First-principles data

Compound & Symmetry & measured & Theory & Result \\
\hline
layered CoLiO2 & R-3m & thermal conductivity = 4 W/(m K) (polycrystal, 280 K, steady-state) & Boltzmann equation in r²SCAN+U & mean lattice thermal conductivity in r2SCAN+U at 300 K 30.2 W/(m K); share of the lattice thermal conductivity that is tunnelling between modes at 300 K by the Boltzmann equation in r2SCAN+U 1 %; lattice thermal conductivity in its worst direction at 300 K by the Boltzmann equation in r2SCAN+U 8.42 W/(m K); ratio of the best direction's lattice thermal conductivity to the worst's at 300 K by the Boltzmann equation in r2SCAN+U 4.88; mean width of the phonons, as a share of their frequency, at 300 K by the Boltzmann equation in r2SCAN+U 1.4 % \\
Mo3InLiO8 & P3m1 & - & Boltzmann equation in r²SCAN+U & mean lattice thermal conductivity in r2SCAN+U at 300 K 15.85 W/(m K); share of the lattice thermal conductivity that is tunnelling between modes at 300 K by the Boltzmann equation in r2SCAN+U 2 %; lattice thermal conductivity in its worst direction at 300 K by the Boltzmann equation in r2SCAN+U 10.37 W/(m K); ratio of the best direction's lattice thermal conductivity to the worst's at 300 K by the Boltzmann equation in r2SCAN+U 1.79; mean width of the phonons, as a share of their frequency, in r2SCAN+U at 300 K 0.8 % \\